PbTiAs$_2$O$_8$ [C2/m] by MGGAC (remark: doubtful) -> average electron effective mass 1.42 m_0
LiCu3 [Pm-3m], on the lattice of AuCu3 by SevenNet-l3i5 (machine-learned potential) -> longitudinal sound velocity v$_l$ (polycrystalline) 3.763 km s⁻¹, aggregate shear-wave velocity V$_S$ 2.004 km s⁻¹, Debye temperature from elastic constants 280.4 K
WCu$_3$Ni$_4$ [I4/mmm] by EAM (force field) -> bulk modulus B$_0$ 149 GPa
Ca$_2$PtAu [Amm2] by vdW-DF2 -> density of states within about 0.2 eV of the Fermi energy 0.385 states/eV per atom, mean magnitude of the group velocity on the Fermi surface 6.399 10⁵ m/s
CrRh2Ni9 [P4/mmm] by DFT-LDA -> calculated band gap 0.00 eV
TaWCoAl6 [P2] by GGA-PBEsol -> ΔH$_f$ -0.13 eV atom⁻¹
NaGdRuH6 [F-43m] by GGA-PBEsol -> largest atomic spin magnetic moment 6.810 μB
Rh$_2$CoPtAl$_4$ [R-3m], -1% biaxial strain in the (0001) plane by GGA-PBEsol -> cell volume per atom 12.9 Å3/atom
Ga4N3P [Cm] by HSE -> calculated lowest direct band-gap energy E$_{dir}$ 0.515 eV
body-centered cubic metallic silver, at 2.5 GPa by SCC-DFTB (tight binding) -> cell volume per atom 18.8 Å3/atom; vs experiment: Ag (Fm-3m) at ambient pressure: volume 17.05 Å³/atom (293 K, diffraction)
Ir$_4$Mn [C2/m], at 8 GPa by WC -> net spin moment 0.00 μB per atom
C$_6$H$_{18}$SSi$_2$ [C2/c], at 8 GPa by r2SCAN+D3(BJ) -> average electron effective mass 0.58 m_0
Sb4Ta2O11 [P-1] by HLE17 -> calculated band gap 2.88 eV
FeCu$_3$Ni$_3$ [R3m] by r²SCAN -> density of states within about 0.2 eV of the Fermi energy 0.822 states/eV per atom, spin polarization around the Fermi energy -64.36 %, largest atomic spin magnetic moment 2.781 μB
Mg$_3$Be$_3$Se$_5$Te [P3m1] by GGA-PBEsol -> calculated band gap 2.01 eV
RuIrNi$_3$Al$_5$ [P4mm], +3% biaxial strain in the (001) plane by r²SCAN -> density of states within about 0.2 eV of the Fermi energy 0.304 states/eV per atom, mean in-plane stress σ$_∥$ (positive = tensile) 7.384 GPa
C$_5$FeO$_5$ [C2/c], +1% biaxial strain in the (001) plane by rVV10 (remark: doubtful) -> hole effective mass (harmonic mean over directions) 5.983 m_0
BaWSe$_3$ [Pm-3m] by AM05 -> density of states within about 0.2 eV of the Fermi energy 0.530 states/eV per atom
TiSe$_2$ (titanium(IV) selenide) [P6$_3$/mmc] by r2SCAN+rVV10 (remark: doubtful: it includes the strain energy of another functional's geometry) -> ΔH$_f$ -1.17 eV atom⁻¹
SrRu$_2$Se$_6$ [P-31m] by MACE-MPA-0 (machine-learned potential) -> elastic stiffness coefficient c$_{44}$ 24.84 GPa, Poisson's ratio (Voigt–Reuss–Hill average) 0.332, longitudinal sound velocity v$_l$ (polycrystalline) 3.936 km s⁻¹, aggregate shear-wave velocity V$_S$ 1.973 km s⁻¹, Debye temperature from elastic constants 229.1 K
In4Te2SeS [R3m], +1.5% biaxial strain in the (0001) plane by HSE06+D3 -> calculated lowest direct band-gap energy E$_{dir}$ 0.755 eV, ΔE vs. the undeformed cell 3.379 meV/atom, mean in-plane stress σ$_∥$ (positive = tensile) 1.033 GPa
Li$_2$HfF$_6$ (lithium hexafluorohafnate) [P-31m], at 3 GPa by DFT-LDA -> calculated band gap 7.58 eV
BaTiO$_3$ (barium titanium oxide) [P2$_1$/m] by HSE06+BSE -> binding energy E$_b$ of the lowest-energy direct exciton 1.460 eV, first bright exciton energy E$_X$ 3.885 eV, index of refraction n at a wavelength of 589 nm accounting for electron-hole attraction 1.941; vs experiment: BaTiO3 (P4mm): refractive index 2.49 (at 514 nm)
AuSnSb [F-43m] by GGA-PBEsol -> density of states within about 0.2 eV of the Fermi energy 0.359 states/eV per atom, mean magnitude of the group velocity on the Fermi surface 6.620 10⁵ m/s, G$_{VRH}$ 14.95 GPa, Young's modulus (Voigt–Reuss–Hill average) 42.19 GPa, Poisson's ratio (Voigt–Reuss–Hill average) 0.411, longitudinal sound velocity v$_l$ (polycrystalline) 3.216 km s⁻¹
Y$_3$Pd$_3$CdPb$_2$ [Amm2], on the lattice of Y3Pd3Zn2Cd by GGA-PBEsol -> density of states within about 0.2 eV of the Fermi energy 0.624 states/eV per atom
Al$_4$P$_3$Bi [I-42m] by GGA-PBEsol -> G$_{VRH}$ 38.60 GPa, Young's modulus (Voigt–Reuss–Hill average) 98.48 GPa, elastic stiffness coefficient c$_{11}$ 108.8 GPa, elastic stiffness coefficient c$_{12}$ 55.20 GPa, elastic stiffness coefficient c$_{13}$ 56.00 GPa
Rb$_3$TaS$_4$ [I-43m] by AM05 -> average electron effective mass 0.90 m_0
CrMn$_2$Pt [Fm-3m] by r²SCAN (remark: doubtful: the run may have ended in a false, metastable or unconverged electronic or spin state) -> elastic stiffness coefficient c$_{12}$ 125.2 GPa, elastic stiffness coefficient c$_{44}$ 96.96 GPa, largest atomic spin magnetic moment 4.077 μB
tetragonal molybdenum monoboride by PBEsol+DMFT -> largest long-lived d-shell local moment in the paramagnetic state 0.000 μB, max. instantaneous d moment 1.716 μB, quasiparticle mass enhancement 1.082
Ga2Te5 [Cmc21], -0.8% uniaxial strain along [100] by GW (G0W0@r2SCAN) -> calculated lowest direct band-gap energy E$_{dir}$ 1.537 eV; vs experiment: Ga2Te5 (I4/m): smallest direct gap 1.36 eV (film, optical absorption corrected for scattering)
RbN3 [R-3m] by G0W0+BSE -> binding energy E$_b$ of the lowest-energy direct exciton 3.980 eV, first bright exciton energy E$_X$ 6.120 eV, index of refraction n at a wavelength of 589 nm accounting for electron-hole attraction 1.551
Zr$_3$Pt$_2$Si$_4$ [C2/m], +1.5% biaxial strain in the (010) plane, other dimensions held by DFT-LDA -> density of states within about 0.2 eV of the Fermi energy 0.311 states/eV per atom